r²SCAN gives the (100) surface of In2AlSb3 (space group I-4m2) (9.1 Å film) an electron affinity (EA) of 3.87 eV.
PBE gives a two-dimensional crystal of BAs (boron arsenide) (space group Fmm2) (2L) (remark: doubtful: the cell's symmetry or starting geometry may have kept it from a lower structure) an electron affinity (EA) of 4.30 eV.
PBE+D3(BJ) predicts that a sheet of 3R-MoSSe (space group R3m) (1 layer) (remark: doubtful) has an electron affinity (EA) of 4.35 eV.
HSE06 gives a sheet of InGaS2 (space group R3m) (3 layers) (remark: doubtful) an electron affinity (EA) of 3.83 eV.
Measurements on WS2 (R3m) find an electron affinity of 3.62 eV (film, 1 layer, inverse photoemission with UPS). HSE06@PBE gives a two-dimensional crystal of 2H-tungsten disulphide (3L) an electron affinity (EA) of 3.63 eV.
B3LYP gives a (110)-oriented surface of CaCrO₄ (calcium chromate) (space group I4₁/amd) (7.8 Å thick film) (remark: doubtful) an electron affinity (EA) of 4.79 eV.
HSE06@PBE gives the (100) surface of TlSe-type TlInS2 (space group I4/mcm) (15.5 Å film) an electron affinity (EA) of 4.72 eV.
revPBE+D3(BJ) predicts that the (11-20) surface of rhombohedral LaGaO3 (space group R-3c) (8.4 Å film) has an electron affinity (EA) of 3.38 eV.
HSE06@PBE gives a neutral Te vacancy (site 1 of 3) in a sheet of Sb4SeTe5 (20-atom cell) (remark: doubtful) an electron affinity (EA) of 4.11 eV.
PBE0@PBE gives the (010) surface of SnSi2Ge3 (space group Imm2) (6.1 Å film, hydrogen-capped) an electron affinity (EA) of 2.61 eV.
PBE predicts that a (100)-oriented In₃P₂As surface (space group I4̄m2) (6.4 Å thick film) has an electron affinity (EA) of 4.45 eV.
PW91 predicts that the (11-20) surface of Li2TaSbO6 (space group R-3) (5.2 Å film) has an electron affinity (EA) of 4.15 eV.
PBEsol gives a (112̄0)-oriented GeSi₃ surface (space group P3m1) (hydrogen-terminated film, 11.7 Å thick) an electron affinity (EA) of 3.48 eV.
As measured, ZrO2 (phase not stated) has an electron affinity of 2.07 eV. PBE gives a (110)-oriented anatase-type zirconium dioxide surface (4.2 Å thick film) an electron affinity (EA) of 2.33 eV.
PBE predicts that a (112̄0)-oriented CuPt-ordered Ga₂PAs surface (9.7 Å thick film) has an electron affinity (EA) of 4.30 eV.
PBE gives the (11-20) surface of Al2NP (space group P3m1) (7.0 Å film) an electron affinity (EA) of 3.80 eV.